Simulation summary

Calculations on Ga2TeS [P63mc] (+2.4% biaxial strain in the (0001) plane, other dimensions held) with MACE-MPA-0+D3(BJ) (machine-learned potential) (remark: without LO-TO splitting) yield a top zone-centre optical mode of 273 cm-1.

With r²SCAN, we obtain for CaLa2Zn [No. 123] ((100) plane strained biaxially by +0.8%) (remark: without LO-TO splitting) a top zone-centre optical mode of 133 cm-1.

With PET-OMat-S (machine-learned potential), we obtain for NbPd2 [No. 139] (remark: without LO-TO splitting) a top zone-centre optical mode of 199 cm-1.

Calculations on ordered Ta2.5Nb0.5C2 [No. 83] (3 GPa) with GGA-PBEsol (remark: without LO-TO splitting) yield a top zone-centre optical mode of 573 cm-1.

With r²SCAN, we obtain for B2 PdCu [No. 221] (remark: without LO-TO splitting) a top zone-centre optical mode of 213 cm-1.

Calculations on hcp Fe [No. 194] (+1.5% biaxial strain parallel to (11-20), zero out-of-plane strain) with HSE06 (remark: without LO-TO splitting) yield a top zone-centre optical mode of 308 cm-1.

Calculations on Cd5HgTe6 [No. 157] with Stillinger-Weber (force field) (remark: without LO-TO splitting) yield a top zone-centre optical mode of 201 cm-1.

With GGA-PBEsol, we obtain for In5As4Sb [I-4] (+1.2% shear strain between [001] and [110]) (remark: without LO-TO splitting) a top zone-centre optical mode of 218 cm-1.

With GGA-PBEsol, we obtain for In3AlP3Sb [No. 160] (sheared by +3.38% between the [0001] and [11-20] axes) (remark: without LO-TO splitting) a top zone-centre optical mode of 347 cm-1.

Calculations on ZnGaAlS2O2 [No. 5] ((001) plane strained biaxially by +2%) with HSE06 (remark: without LO-TO splitting) yield a top zone-centre optical mode of 690 cm-1.

Calculations on Ag2HgSiSe3Te [Cm] (+1.5% biaxial strain in the (001) plane) with r²SCAN (remark: without LO-TO splitting) yield a top zone-centre optical mode of 392 cm-1.

With LDA, we obtain for SrPb3Se4 [Cmmm] (remark: without LO-TO splitting) a top zone-centre optical mode of 152 cm-1.

Calculations on AlB7N8 [No. 156] ((0001) plane strained biaxially by -1%) with GGA-PBEsol (remark: without LO-TO splitting) yield a top zone-centre optical mode of 1263 cm-1.

Calculations on GaMoO4F [No. 129] with GGA-PBEsol (remark: without LO-TO splitting) yield a top zone-centre optical mode of 980 cm-1.

With GGA-PBEsol, we obtain for AlB2-type MgB2 [P6/mmm] (remark: without LO-TO splitting) a top zone-centre optical mode of 691 cm-1.

Experimentally, As2O3 (P21/c) has a highest zone-centre phonon of 814 cm⁻¹ (Raman). Calculations on As2O3 [No. 62] with rVV10 (remark: without LO-TO splitting) yield a top zone-centre optical mode of 650 cm-1.